Calculated properties

When bulk Mg (hex, P63/mmc) is measured, the band gap is 0 eV (a metal, no gap). Calculations on the rhombohedral Mg (0001) surface (space group R-3m, rhombohedral) (thickness t = 13.0 Å) with DFT-PBEsol yield a calculated band gap of 0.00 eV. With DFT-PBE, we obtain for hexagonal AlGeSr (space group P-6m2, hexagonal) a volume of 25.8 Å³ per atom. Calculations on the monoclinic Cu3Pt (010) surface (space group C2/m, monoclinic) (thickness t = 6.8 Å) with r²SCAN+rVV10 yield a density of states within about 0.2 eV of the Fermi level of 0.367 states/eV per atom. Calculations on the rhombohedral AsIn2P (11-20) surface (space group R3m, rhombohedral) (thickness t = 6.4 Å) with DFT-HSE06 yield an ionization potential of 5.43 eV. Calculations on In (space group I4/mmm) with PW91 yield a density of states within about 0.2 eV of the Fermi level of 0.459 states/eV per atom and a mean Fermi velocity of 14.27 10⁵ m/s. Calculations on the monoclinic HfO6Sr2Zr (001) surface (space group P2_1/c, monoclinic) (thickness t = 5.9 Å) with DFT-PBEsol yield an ionization potential of 5.04 eV. In experiments on AgAl (R-3m), the volume is 17.18 Å³/atom (diffraction). With PET-MAD-S 1.6 (machine-learned potential), we obtain for hexagonal AgAl (space group P-6m2, hexagonal) a volume of 16.5 Å³ per atom. In the lab, O3SiZn (phase not stated) shows a formation enthalpy of -1262 kJ/mol. With DFT-PBEsol, we obtain for orthorhombic O3SiZn (space group Ibam, orthorhombic) an energy of formation of -2.30 eV per atom.